Computed values

Y₃ScO₆ (R-3, #148), +2.25% isotropic strain within the (10-10) plane by HSE => c 11.20 Å, density 4.692 g/cm³, mean NN distance 2.169 Å, shortest O–neighbor distance in the first coordination shell 2.118 Å, longest center-to-vertex distance in the O coordination polyhedron 2.390 Å, (10-10) out-of-plane strain -1.687 %
GeSc₄STe₆ (P-3m1, #164) by r²SCAN+rVV10 (remark: doubtful: two programs disagree under rev-vdW-DF2) => c 23.49 Å
AgCuInGaSe4 (I-4), +2% biaxial strain in the (100) plane by HSE => c 11.63 Å, density 5.510 g/cm³, mean NN distance 2.491 Å, shortest In–neighbor distance in the first coordination shell 2.618 Å, longest center-to-vertex distance in the In coordination polyhedron 2.621 Å, (100) out-of-plane strain -2.624 %
Zr₂SnSSe₅ (P3m1, #156) by r²SCAN+D3(BJ) (remark: doubtful) => c 18.43 Å
Pb₂Li₂STeF₂ (P4mm, #99) by r²SCAN+rVV10 (remark: doubtful: two programs disagree under rev-vdW-DF2) => c 9.204 Å, mean distance between the lead site and the 4 closest atoms 2.533 Å
2H-CuAlO2 (P63/mmc), +1% biaxial strain in the (10-10) plane by HSE => c 11.42 Å, density 5.019 g/cm³, mean NN distance 1.890 Å, shortest Al–neighbor distance in the first coordination shell 1.905 Å, longest center-to-vertex distance in the Al coordination polyhedron 1.922 Å, (10-10) out-of-plane strain -0.492 % [experiment: unstrained CuAlO2 (delafossite, 2H, P63/mmc): a = 2.863, c = 11.314 Å; unstrained CuAlO2 (rhombohedral, R-3m): density = 5.104 g/cm³ (X-ray)]
Li₂MnSnSe₄ (I-4, #82), +3% isotropic strain within the (110) plane by r²SCAN => c 11.86 Å, density 3.959 g/cm³, mean NN distance 2.558 Å, shortest Li–neighbor distance in the first coordination shell 2.569 Å, longest center-to-vertex distance in the Li coordination polyhedron 2.655 Å, (110) out-of-plane strain -2.476 % [experiment: unstrained Li2MnSnSe4 (orthorhombic): density = 4.126 g/cm³ (X-ray density)]
chalcopyrite CuBSe₂, -0.5% isotropic strain within the (100) plane by HSE => c 9.530 Å, density 5.719 g/cm³, mean NN distance 2.156 Å, shortest B–neighbor distance in the first coordination shell 2.073 Å, longest center-to-vertex distance in the B coordination polyhedron 2.076 Å, (100) out-of-plane strain 0.463 %
Ta₃B₂ (P4/mbm, #127), uniaxially strained by +1% along [100] by r²SCAN => c 3.284 Å, density 14.78 g/cm³, mean NN distance 2.243 Å, shortest Ta–neighbor distance in the first coordination shell 2.448 Å, longest center-to-vertex distance in the Ta coordination polyhedron 2.825 Å, mean ε_trans -0.201 % [experiment: unstrained Ta3B2 (tetragonal, P4/mbm): c = 3.284 Å, density = 14.92 g/cm³ (theoretical density from lattice)]
TiAl₂ (I4₁/amd, #141), -2.4% isotropic strain within the (100) plane by r²SCAN => c 23.57 Å, density 3.714 g/cm³, mean NN distance 2.684 Å, shortest Ti–neighbor distance in the first coordination shell 2.667 Å, longest center-to-vertex distance in the Ti coordination polyhedron 2.988 Å, (100) out-of-plane strain 1.537 % [experiment: unstrained TiAl2 (I41/amd): a = 3.971, c = 24.313 Å (powder, X-ray diffraction), density = 3.512 g/cm³ (X-ray density)]
hexagonal Gd2O3 (P-3m1), +0.5% biaxial strain in the (10-10) plane by GGA-PBEsol => c 5.863 Å, density 8.642 g/cm³, mean NN distance 2.295 Å, shortest O–neighbor distance in the first coordination shell 2.229 Å, longest center-to-vertex distance in the O coordination polyhedron 2.599 Å, (10-10) out-of-plane strain -0.593 % [experiment: unstrained Gd2O3 (Ia-3): density = 7630 kg/m³]
calcium hexafluorosilicate (R-3, #148), uniaxially strained by -1% along [0001] by HSE => c 13.55 Å, mean NN distance 1.763 Å, shortest F–neighbor distance in the first coordination shell 1.692 Å, longest center-to-vertex distance in the F coordination polyhedron 1.692 Å [experiment: unstrained CaSiF6 (R-3): a = 5.35, c = 13.583 Å (laboratory powder X-ray diffraction)]
arsenic trioxide (R3m, #160), uniaxially strained by -2% along [1-100] by HSE06+D3 (remark: doubtful: two programs disagree under rVV10) => c 11.45 Å
BaPbAl₄S₈ (P422, #89), -1.5% isotropic strain within the (100) plane by HSE => c 5.820 Å, density 3.507 g/cm³, mean NN distance 2.378 Å, shortest Al–neighbor distance in the first coordination shell 2.244 Å, longest center-to-vertex distance in the Al coordination polyhedron 2.259 Å, (100) out-of-plane strain 1.082 %
Y₂CuZn₄Ga₃ (P-4m2, #115), -1% isotropic strain within the (100) plane by r²SCAN => c 10.40 Å, density 6.822 g/cm³, mean NN distance 2.564 Å, shortest Y–neighbor distance in the first coordination shell 3.115 Å, longest center-to-vertex distance in the Y coordination polyhedron 3.354 Å, (100) out-of-plane strain 0.670 %
C₁₄H₁₄N₄O₄ (P-1, #2) by r²SCAN+D3(BJ) (remark: doubtful) => c 8.868 Å